We ran DFT-r2SCAN on Ga3P2Sb (P-4m2) (constrained to the Al3P2Sb lattice) and found that its theoretical band gap is 0.74 eV. Measurements on Ga3P2Sb (alloy, F-43m) find a band gap of 1.7 eV (film, spectroscopic ellipsometry).
We ran MS0 on carbon (Fd-3m) and found that its volume is 5.6 Å³/atom. As measured, it has a volume of 5.67 Å³/atom (313 K, diffraction).
We ran r2SCAN+rVV10 on NaCaSCl (R3m) (remark: doubtful) and found that its hole mass (harmonic mean over directions) is 1.299 m_e.
When ordered Mg0.2Cd0.8O (I-4) (uniaxial strain ε = -1.5% along [001]) is calculated with MACE-MPA-0 (machine-learned potential), the volume is 15.9 Å³/atom.
When silicon disulfide (Pna21) (+1.5% biaxial strain parallel to (001)) is calculated with DFT-HSE06, the longest distance from S to its first shell of neighbours is 2.151 Å and the strain normal to the (001) plane is -0.280 %.
We ran PET-OMat-S (machine-learned potential) on NiCaBa (P21/m) and found that its lowest optical phonon at the zone centre (negative if imaginary) is 48.69 cm⁻¹.
When calcium oxide (+1.8% shear deformation between [110] and [001]) is calculated with DFT-r2SCAN, the energy relative to the unstrained cell is 1.106 meV/atom and the shear stress is 1.429 GPa.
When Sn2In2Cu (Fmm2) is calculated with SOGGA, the volume is 22.2 Å³/atom.
We ran PET-OMat-S (machine-learned potential) on InGaNBi (Pm) and found that its volume is 22.5 Å³/atom.
We ran DFT-r2SCAN on YLiS2 (P2/m) and found that its lowest optical phonon at the zone centre (negative if imaginary) is 97.18 cm⁻¹, its mean electronic relative permittivity is 4.731 and its long-wavelength refractive index (mean over directions) is 2.175.
When Al4NP2As (P-4m2) (constrained to the Ga4NP2As lattice) is calculated with evGW@r2SCAN, the theoretical smallest direct gap is 1.975 eV.
We ran DFT-PBEsol on Sr2BiF2 (I4/mmm) (remark: without LO-TO splitting) and found that its top optical phonon is 301 cm-1.
We ran DFT-r2SCAN on Cu2ZnICl3 (Cm) and found that its volume is 24.1 Å³/atom.
When MoTaSSe3 (P3m1) is calculated with DFT (LDA), the density of states within about 0.2 eV of the Fermi level is 0.457 states/eV per atom.
We ran DFT-PBEsol on chalcopyrite copper aluminum disulfide (I-42d) (at 2 GPa) and found that its volume is 17.7 Å³/atom. As measured, CuAlS2 (I-42d) at ambient pressure has a volume of 18.38 Å³/atom (diffraction).
We ran DFT-PBEsol on ZnCd3Mg2Te6 (C222) and found that its mean electron mass is 0.10 m_e.
We ran r2SCAN+rVV10 on Zn2AcPN4 (I-42m) (+2.25% biaxial strain parallel to (100)) and found that its energy relative to the unstrained cell is 8.785 meV/atom and its mean in-plane stress, positive in tension is 4.840 GPa.
When Cu2CdSnTe4 (I-42m) is calculated with DFT-HSE06, the volume is 30.5 Å³/atom.
When PtIr (P4/nmm) is calculated with MS1, the theoretical band gap is 0.00 eV.
We ran GFN1-xTB (tight binding) on Si3GeSn2 (I-4m2) (+3% biaxial strain parallel to (001)) and found that its volume is 26.3 Å³/atom.
We ran HSEsol on zinc-blende Si0.5Ge0.5 (F-43m) (under uniaxial strain of +1% in the [110] direction, other dimensions fixed) and found that its theoretical band gap is 0.99 eV. Measurements on Si0.5Ge0.5 (alloy, amorphous) find an optical gap of 1.43 eV (film, hydrogenated a-Si,Ge:H, about 50 at.% Ge, magnetron sputtered, Tauc plot).
We ran DFT-r2SCAN on ordered ZnSn0.5Si0.5As2 (I-42m) (+1.6% biaxial strain in (001), no Poisson relaxation) and found that its energy relative to the unstrained cell is 5.670 meV/atom and its mean in-plane stress, positive in tension is 2.355 GPa.
When RbSbTe2 (R3m) is calculated with DFT-r2SCAN, the lowest optical phonon at the zone centre (negative if imaginary) is 51.40 cm⁻¹, the mean lattice thermal conductivity at 300 K is 0.895 W/(m K), the lattice thermal conductivity across the c axis at 300 K is 0.978 W/(m K), the lattice thermal conductivity along the c axis at 300 K is 0.730 W/(m K) and the mean lattice thermal conductivity at 300 K with a single isotope of each element is 0.897 W/(m K).
We ran DFT-PBEsol on LaGeN2F (Cmcm) and found that its mean electron mass is 0.66 m_e.